Computed values

With r2SCAN+rVV10, we obtain for PdZrF6 [R-3] a bulk modulus of 26 GPa.

With r2SCAN, we obtain for NbPd6In [P4/mmm] a bulk modulus of 183 GPa.

With r2SCAN, we obtain for hexagonal Ru3Hf3SiP2 [P-62m] a bulk modulus of 230 GPa.

Calculations on orthorhombic Ga2Rh2Sr [Fddd] with r2SCAN yield a bulk modulus of 87 GPa.

With r2SCAN, we obtain for monoclinic Ir2Bi5O12 [C2/m] a bulk modulus of 121 GPa.

With PBEsol, we obtain for tetragonal Al4Ba [I4/mmm] a bulk modulus of 55 GPa.

With r2SCAN, we obtain for monoclinic Ti3Hf2C4 [C2/m] a bulk modulus of 202 GPa.

Calculations on orthorhombic SnMg5Sc6 [Cmmm] with r2SCAN yield a bulk modulus of 56 GPa.

Calculations on wurtzite-kesterite CZTS with r2SCAN+rVV10 yield a bulk modulus of 80 GPa. Experiment gives Cu2ZnSnS4 (ordered kesterite, I-4) a bulk modulus of 74 GPa (300 K, high-pressure powder XRD).

With r2SCAN, we obtain for rhombohedral Lu4Sr3O9 [R3] a bulk modulus of 127 GPa.

With r2SCAN+rVV10, we obtain for orthorhombic Zn3Te2Se [Imm2] a bulk modulus of 57 GPa.

With r2SCAN, we obtain for CdGaSbTe [R3m] a bulk modulus of 45 GPa.

With r2SCAN+U+rVV10, we obtain for rhombohedral BiTmTe3 [R3m] a bulk modulus of 31 GPa.

With r2SCAN, we obtain for orthorhombic Sn3Fe2Mn [Cmmm] a bulk modulus of 67 GPa.

Calculations on tetragonal ZrCu4S4 [I-42m] with r2SCAN+rVV10 yield a bulk modulus of 85 GPa.

Calculations on Y6Ni2Pt [P-62m] with r2SCAN yield a bulk modulus of 68 GPa.